Simulation summary

According to DFT-HSE06, LiGa2AsSe2 (space group I-4m2) has a computed min. direct gap of 1.80 eV.
According to HSEsol, Na4Li8Sn3Te12 (space group C2) has a computed min. direct gap of 1.20 eV, a ρ_calc of 4.06 g/cm³ and an energy above the convex hull of competing phases of 83 meV per atom.
At the DFT-HSE06 level, MnF (space group R-3m) shows a computed min. direct gap of 2.28 eV, a ρ_calc of 4.00 g/cm³ and an energy above the convex hull of competing phases of 221 meV per atom.
At the r²SCAN+U level, MnVO2 (space group R-3m) shows a computed min. direct gap of 1.58 eV.
According to r²SCAN+rVV10, Pd2SeS (space group Ama2) has a computed min. direct gap of 0.59 eV.
According to DFT-HSE06, Ba2PI (space group R-3m) has a computed min. direct gap of 1.98 eV.
At the DFT-HSE06 level, BiGaCl6 (space group Cm) shows a computed min. direct gap of 4.14 eV.
At the DFT-HSE06 level, CrSeI (space group I4_1md) shows a computed min. direct gap of 1.60 eV.
According to DFT-r2SCAN, Sr2Y2S5 (space group P2_1/m) has a computed min. direct gap of 2.15 eV.
According to DFT-HSE06, bowieite (Rh2S3) has a computed min. direct gap of 1.15 eV. In the lab, it shows a band gap of 0.8 eV (300 K, thermal activation).
According to DFT-HSE06, YTiF7 (space group Pmmn) has a computed min. direct gap of 6.00 eV.
At the r²SCAN+rVV10 level, ZnHfS3 (space group Pnma) (no spin) shows a computed min. direct gap of 1.20 eV.
According to DFT-HSE06, ZnCO3·5H2O (space group P-1) has a computed min. direct gap of 6.19 eV.
According to DFT-r2SCAN, TmSc3O6 (space group R3) (remark: 4f levels left out) has a computed min. direct gap of 5.00 eV.
According to DFT-HSE06, La2Tc2O7 (space group Fd-3m) has a computed min. direct gap of 2.92 eV.
At the r²SCAN+rVV10 level, Zn2ZrS4 (space group Cm) shows a computed min. direct gap of 1.11 eV.
At the r²SCAN+rVV10 level, Cs6InSb3 (space group P2_1/m) shows a computed min. direct gap of 1.09 eV.
According to r²SCAN+rVV10, RuNbO5 (space group P21/c) has a computed min. direct gap of 0.58 eV.
At the DFT-HSE06 level, K18BiP5 (space group P-6m2) shows a computed min. direct gap of 0.74 eV.
At the r²SCAN+U level, Ni2CoMoO6 (space group C2/m) shows a computed min. direct gap of 1.86 eV.
According to DFT-HSE06, K3Mn5Al2Ge2O18 (space group P1) has a computed min. direct gap of 2.57 eV.
At the r²SCAN+U level, La2MgMnO6 (space group R-3) shows a computed min. direct gap of 3.06 eV.
At the DFT-HSE06 level, Na2ZnBe2O4 (space group Cm) shows a computed min. direct gap of 3.11 eV.
At the HSE06+D3 level, AuRuF7 (space group P2_1/c) shows a computed min. direct gap of 2.27 eV and a ρ_calc of 5.29 g/cm³.
At the DFT-HSE06 level, MgSiO3 (space group C2/m) shows a computed min. direct gap of 6.88 eV. Experiment gives MgSiO3 (enstatite, Pbca) a band gap of 8.8 eV (300 K, normal-incidence specular reflectance).
At the DFT-HSE06 level, Zn3TeO6 (space group C2/c) shows a computed min. direct gap of 3.52 eV.
According to DFT-HSE06, K2LiAs3O9 (space group Pn-3) has a computed min. direct gap of 3.87 eV.
At the DFT-HSE06 level, Sr2TaWO6 (space group I4/m) shows a computed min. direct gap of 1.23 eV.
At the r²SCAN+rVV10 level, ScAlSiO5 (space group P-1) shows a computed min. direct gap of 5.21 eV.
At the r²SCAN+rVV10 level, BiCu(CO3)2 (space group P-1) shows a computed min. direct gap of 1.86 eV.
According to DFT-HSE06, Cu2ZnMn3O8 (space group P4332) has a computed min. direct gap of 1.01 eV.
At the DFT-HSE06 level, AlPO4 (space group I4/m) shows a computed min. direct gap of 7.24 eV.